GGA-PBE predicts that Rb2CuMnO4 (I-4) has a net magnetization of 0.25 μ_B/atom.
r²SCAN predicts that VO2 (C2/m) has a net magnetization of 0.00 μ_B/atom.
r²SCAN predicts that BeGeAs2 (I-42d) has a net magnetization of 0.00 μ_B/atom.
r²SCAN predicts that Na4Al3Ti3O12Cl (P63) has a net magnetization of 0.00 μ_B/atom.
r²SCAN predicts that TlS (C2) has a net magnetization of 0.00 μ_B/atom.
When ZrFe2 (Fd-3m) is measured, the net moment is 1.15 μB/atom (at 4.2 K, from the saturation magnetisation, on a single crystal). GGA-PBE predicts that C15 ZrFe2 (Fd-3m) has a net magnetization of 1.02 μ_B/atom.
r²SCAN predicts that BaAlBO4 (P21/c) has a net magnetization of 0.00 μ_B/atom.
r²SCAN gives VMo4AlB2 (I4/mcm) a net magnetization of 0.00 μ_B/atom.
r²SCAN predicts that SrB2O3F2 (P212121) has a net magnetization of 0.00 μ_B/atom.
r²SCAN predicts that Li2NiH7 (Fm-3m) has a net magnetization of 0.00 μ_B/atom.
r²SCAN gives BaGe2 (Cmmm) a net magnetization of 0.00 μ_B/atom.
r²SCANh predicts that LuCuS2 (P3m1) has a net magnetization of 0.00 μ_B/atom.
r²SCAN predicts that EuYbAs (R3m) has a net magnetization of 2.63 μ_B/atom.
GGA-PBE gives Ni6Ge2Si (P-62m) a net magnetization of 0.00 μ_B/atom.
r²SCAN predicts that Ti4FeSi3 (I4/mcm) has a net magnetization of 0.00 μ_B/atom.
r²SCAN+rVV10 predicts that BiPtBr (F-43m) has a net magnetization of 0.00 μ_B/atom.
r²SCAN gives Na3Co2FeO6 (C2/m) a net magnetization of 0.00 μ_B/atom.
r²SCAN predicts that LiY4RhSi4 (P21/m) has a net magnetization of 0.07 μ_B/atom.
GGA-PBE gives LuThMn2C2 (P4222) a net magnetization of 0.00 μ_B/atom.
HSE06 gives Li3SbSe4 (P-42m) a net magnetization of 0.00 μ_B/atom.
r²SCAN predicts that LaIrAl4Si2 (P4/mmm) has a net magnetization of 0.00 μ_B/atom.
In experiments on BaRuO3 (Pm-3m), the saturation moment per atom is 0.16 μB (3C cubic perovskite). r²SCAN predicts that cubic perovskite BaRuO3 has a net magnetization of 0.44 μ_B/atom.
r²SCAN+U predicts that Co5O8 (R-3m) has a net magnetization of 0.00 μ_B/atom.
r²SCAN gives AgMnInTe3 (Cm) a net magnetization of 0.00 μ_B/atom.